Task: estimate the HSE06 hybrid DFT result for RbPbF3 in R-3.
Answer: calculated electronic band gap 5.47 eV

Q: What does HSE06 hybrid DFT give for OsGa3 in P4_2/mnm?
A: The calculated electronic band gap is 1.15 eV.

Task: estimate the r2SCAN meta-GGA result for NaCuMn3Se4 in Pmn2_1.
Answer: calculated electronic band gap 1.54 eV

Task: estimate the HSE06 hybrid DFT result for Li2MgTi3O8 in R-3m.
Answer: calculated electronic band gap 4.13 eV

Task: estimate the HSE06 hybrid DFT result for low-cristobalite AlPO4.
Answer: calculated electronic band gap 7.47 eV
In the lab, AlPO4 (phase not stated) shows an optical gap of 8.1 eV.

Task: estimate the GGA-PBE result for eta-MgZn2 in P63/mmc.
Answer: calculated electronic band gap 0.00 eV
Experimentally, it has a band gap of 0 eV (metallic, no gap).

Task: estimate the HSE06 hybrid DFT result for CsNaO in P4/nmm.
Answer: calculated electronic band gap 3.07 eV

Q: What does GGA-PBE give for Mo4AlB3 in I4/mcm?
A: The calculated electronic band gap is 0.00 eV.

Q: What does r2SCAN meta-GGA give for GdVO4 in I41/a?
A: The calculated electronic band gap is 3.26 eV.

Task: estimate the r2SCAN meta-GGA result for Mn4Zn3Ga in P4/mmm.
Answer: calculated electronic band gap 0.00 eV

Q: What does HSE06 hybrid DFT give for cubic perovskite CsCaF3 in Pm-3m?
A: The calculated electronic band gap is 9.35 eV.

Q: What does HSE06 hybrid DFT give for Gd2Ti2O7 in Fd-3m?
A: The calculated electronic band gap is 4.47 eV.
When it is measured, the band gap is 3.5 eV (cubic pyrochlore).

Task: estimate the HSE06 hybrid DFT result for AuGaTe2 in Ibam.
Answer: calculated electronic band gap 0.34 eV

Q: What does HSE06 hybrid DFT give for BaWO4 in I-42m?
A: The calculated electronic band gap is 6.31 eV.

Task: estimate the r2SCAN meta-GGA result for LaCuSn2 in Cmcm.
Answer: calculated electronic band gap 0.00 eV

Task: estimate the r2SCAN meta-GGA result for Ti2VN3 in I4/mmm.
Answer: calculated electronic band gap 0.00 eV

Q: What does r2SCAN meta-GGA give for Ta2CH2 in P-3m1?
A: The calculated electronic band gap is 0.00 eV.

Task: estimate the GGA-PBE result for TiMoBC in Cmcm.
Answer: calculated electronic band gap 0.00 eV

Task: estimate the r2SCAN+rVV10 result for Br2O3 in P1.
Answer: calculated electronic band gap 2.09 eV

Q: What does GGA-PBEsol give for RbLu2TaO6 in P2_1?
A: The calculated electronic band gap is 4.00 eV.

Q: What does r2SCAN meta-GGA give for LiMnPtSi in F-43m?
A: The calculated electronic band gap is 0.00 eV.

Q: What does HSE06 hybrid DFT give for Cu2SiSe2S in Cc?
A: The calculated electronic band gap is 1.84 eV.

Q: What does HSE06 hybrid DFT give for HgIBr in Cmc2_1?
A: The calculated electronic band gap is 2.90 eV.
When HgIBr (alloy, Cmc21) is measured, the band gap is 2.7 eV (approximate absorption edge from UV-vis diffuse reflectance).

Task: estimate the HSE06 hybrid DFT result for B5PS4 in P3m1.
Answer: calculated electronic band gap 2.14 eV

Q: What does r2SCAN+rVV10 give for KOsO4Cl in F-43m?
A: The calculated electronic band gap is 2.13 eV.

Task: estimate the GW (G0W0@HSE06) result for K4TeO5 in I4 (start: HSE06).
Answer: calculated electronic band gap 5.13 eV

Task: estimate the r2SCAN+rVV10 result for CuGa5Te8 in P-42m.
Answer: calculated electronic band gap 0.55 eV

Q: What does r2SCAN meta-GGA give for BeReN2 in P6_3mc?
A: The calculated electronic band gap is 0.00 eV.

Q: What does GGA-PBE give for YAu6In in P4/mmm?
A: The calculated electronic band gap is 0.00 eV.

Q: What does HSE06 hybrid DFT give for Fe2O3 in P-31c?
A: The calculated electronic band gap is 3.08 eV.
Measurements on Fe2O3 (hematite (alpha), R-3c) find a band gap of 2.03 eV (powder, UV-vis diffuse reflectance).

Task: estimate the evGW0 result for MgZn3Te4 in I-42m.
Answer: calculated electronic band gap 2.72 eV
As measured, MgZn3Te4 (alloy, F-43m) has a band gap of 2.4 eV (UV-vis-NIR transmittance).

Task: estimate the DD-r2SCANH result for Si3O4F4 in C2.
Answer: calculated electronic band gap 12.19 eV